Simulation summary

1. Mg$_6$AuBi$_2$ in P$\bar{6}$2m, No. 189: r2SCAN+SOC density of states N(E) averaged over approximately E$_F$ ± 0.2 eV 0.165 states/eV per atom
2. ZrNbTi$_6$Si$_8$ in P2/m, No. 10, neutral Ti vacancy (V$_\text{Ti}$) (site 1 of 4), 32-atom cell, from the pure elements: DFT-HSE06 (remark: doubtful: it includes the strain energy of another functional's geometry) formation enthalpy 2.26 eV
3. Pt$_4$Cu in I4/m, No. 87: DFT-r2SCAN density of states N(E) averaged over approximately E$_F$ ± 0.4 eV 1.045 states/eV per atom, Hill shear modulus 64.71 GPa, Young's modulus (Voigt–Reuss–Hill average) 178.7 GPa, C$_{11}$ 315.2 GPa, C$_{12}$ 201.6 GPa, C$_{13}$ 228.3 GPa
4. Sr$_2$RuPt$_3$Ge$_4$ in P$\bar{4}$m2, No. 115: SOGGA11 density of states N(E) averaged over approximately E$_F$ ± 0.4 eV 0.433 states/eV per atom
5. Ca$_2$RhAl$_3$ in R$\bar{3}$m, No. 166, Sr on the Ca site (Sr$_\text{Ca}$), 1 in 8: r2SCAN+SOC density of states N(E) averaged over approximately E$_F$ ± 0.4 eV 0.476 states/eV per atom
6. MgYCuP$_2$(11$\bar{2}$0) surface in P3m1, No. 156, 16.0 Å film: rMS-RPBEl ionization potential 3.67 eV
7. CoNi$_2$Ga in P4/mmm, No. 123: SevenNet-l3i5 (machine-learned potential) mixing enthalpy with respect to Pm$\bar{3}$m Co$_3$Ga and Pm$\bar{3}$m Ni$_3$Ga 8.811 meV per atom
8. ordered GaTe$_{0.5}$S$_{0.5}$ in C2/m, No. 12, atomically thin sheet, 2 layers: PBEsol+D3(BJ) ionization potential 5.26 eV
9. Li2TlAsI6 in R-3, (11-20) surface, 10.8 Å film: MS0 electron affinity (EA) 4.18 eV
10. Mn4FeAl5 in P4/mmm, (110) surface, 7.9 Å film: DFT-r2SCAN E$_{vac}$ − E$_F$ 4.73 eV
11. NbMo$_3$As$_6$ in Cm, No. 8, neutral Nb-on-As antisite defect (Nb$_\text{As}$) (site 6 of 6), 30-atom cell, from the pure elements: DFT-PBEsol formation enthalpy 2.17 eV
12. BaScAuTe$_3$ in Cmcm, No. 63: DFT-r2SCAN electron effective mass 0.79 mₑ
13. SnO$_2$ in I4$_1$/amd, No. 141: rigid-ion Morse (force field) atomic volume 29.0 Å3/atom [experiment: SnO2 (P42/mnm): volume 11.91 Å³/atom (diffraction)]
14. Ba6Ag5Ga in C2/m, neutral Ag vacancy (site 1 of 3), 24-atom cell, from the pure elements: PET-OMat-S (machine-learned potential) formation enthalpy 0.49 eV
15. Mg2Zn4S5Te in P3, In substituting for Mg (4-fold site), 1 in 6: DFT-r2SCAN total spin moment m$_s$ of the cell 1 μ_B, maximum atom-resolved spin moment 0.257 μ_B
16. Pd8SbSe2 in C2/m, (100) surface, 13.9 Å film: DFT (LDA) calculated energy gap 0.00 eV